Simulation summary

crystal  space group  system  method  remark  result  experimental value
AlCu  P4/mmm  -  PET-OMat-S (machine-learned potential)  -  volume 13.8 Å³/atom  AlCu (C2/m): volume 14.03 Å³/atom (diffraction)
Ge3Si2C  P3m1  Ga_Si center (site 1 of 2), substituted fraction x = 1/8  PBE  doubtful  mean distance from the doped site to its 4 nearest neighbours 2.358 Å  -
HfV2H4  I4_1/a  -  PBE  -  energy of formation -0.31 eV/atom  -
TiNb2TaC4  P2/m  neutral Nb vacancy (site 1 of 2), 32-atom cell  PBEsol  -  density of states within about 0.4 eV of the Fermi level 0.280 states/eV per atom  -
Hf2NbN3(001) slab  Immm  t_film = 19.0 Å  PET-OMat-S (machine-learned potential)  -  surface energy 2.27 J/m2  -
InGa2As3  Cm  -  PBE  -  lattice constant a 7.223 Å; lattice constant b 12.49 Å; lattice constant c 4.160 Å  -
FeO(101) slab  P4_2/mmc  t_film = 7.3 Å  PBEsol  not the ground state; doubtful  surface energy 0.93 J/m2  -
CoAuSi2  Pmn2_1  -  SevenNet-l3i5 (machine-learned potential)  -  energy of formation -0.10 eV/atom  -
ZrNbN2  Pmma  -  PBEsol  -  density of states within about 0.4 eV of the Fermi level 0.397 states/eV per atom  -
AlAs  -  Hg_Al center, substituted fraction x = 1/27  HSE06  -  largest spin moment on one atom 0.077 μB  -
WMoS2Te2  -  free-standing 2D crystal  r2SCAN  doubtful  electron affinity 4.78 eV  -
CdMn3Te4  P-3m1  (10-10) surface, 3.7 Å film  RPBE  not the ground state  net moment 1.56 μB/atom  -
InGaSSe  P3m1  free-standing 2D crystal, 1L nanosheet  LDA  -  ionization energy 6.04 eV  -
GeZrO4  Cmmm  (010) surface, 13.4 Å film  r2SCAN  -  surface energy 1.20 J/m2  -
alpha-SnS  Pnma  -  rev-vdW-DF2  doubtful  theoretical widest gap near the Fermi level 0.901 eV; theoretical gap between filled and empty levels 0.901 eV  band gap 1.07 eV
In3GaSe2S2  P3m1  Zn substituting for Ga, under -3% of biaxial strain in the (0001) plane, 1 in 4  PBEsol+D3(BJ)  doubtful  net spin moment of the cell 0.000 μB; largest spin moment on one atom 0.000 μB  -
Y2GaAlN4(010) slab  Cm  t_film = 3.5 Å  r2SCAN  doubtful: it includes the strain energy of another functional's geometry  surface energy 0.96 J/m2  -
RbZnBr3  P63/mmc  (10-10) surface, 6.4 Å film  PBEsol  -  theoretical smallest direct gap 3.401 eV  -
FeNi2  I4/mmm  -  EAM (force field)  without LO-TO splitting  top optical phonon 431 cm-1  -
BaZrAl4Si2Ge2  P2/m  -  PBE  doubtful: the k-mesh, or the interpolation on it, may be too coarse  density of states within about 0.4 eV of the Fermi level 0.379 states/eV per atom  -
BiYO2Te(100) slab  I4mm  t_film = 5.8 Å  PBEsol  doubtful: it includes the strain energy of another functional's geometry  surface energy 1.17 J/m2  -
honeycomb Na2IrO3  -  -  PBE  -  density of states within about 0.4 eV of the Fermi level 0.471 states/eV per atom; spin polarisation near the Fermi level -42.52 %; largest spin moment on one atom 0.608 μB  ordered moment 0.22 μB (single crystal, for Ir, single-crystal neutron diffraction)
MgSiN2  -  (110)-cut slab, roughly 10 angstroms thick, using the ordered phase's crystallographic axes, outermost magnesium atoms replaced by mercury  PBEsol  -  ionization energy 5.67 eV  -
TaWMo(010) slab  Fmm2  t_film = 9.2 Å  PET-OMat-S (machine-learned potential)  -  surface energy 2.80 J/m2  -
TiWCu  P3m1  neutral W-on-Ti antisite, 27-atom cell  PBE  -  density of states within about 0.4 eV of the Fermi level 1.013 states/eV per atom  -
hexagonal WSi2  P6222  neutral Si vacancy, 27-atom cell, W-rich  MACE-MPA-0+D3(BJ) (machine-learned potential)  -  defect formation energy 1.01 eV  -
Hf  P6/mmm  -  PET-OMAD-S (machine-learned potential)  -  volume 21.5 Å³/atom  Hf (P63/mmc): volume 22.38 Å³/atom (diffraction)
ZnS  -  (110)-cut slab, with a thickness of about 10 Å  SCAN  -  ionization energy 6.30 eV  -
Hf3Zr(11-20) slab  P-6m2  t_film = 6.4 Å  PBE  -  surface energy 1.80 J/m2  -
NaGe3P3  Pmc2_1  As_P center (site 1 of 3), substituted fraction x = 1/12  PBEsol  doubtful: it includes the strain energy of another functional's geometry  substitution energy 0.07 eV  -
Al3BAs4  P-43m  -  PW91  doubtful: it includes the strain energy of another functional's geometry  energy of mixing from BAs and AlAs in the F-43m structure 134.9 meV/atom  -
C15 MgCu2  -  Mg_Cu⁰ center, cell size N_atoms = 24  r2SCAN  -  mean outward shift of the defect site's first shell of neighbours 0.045 Å; largest shift of a host atom 0.078 Å  -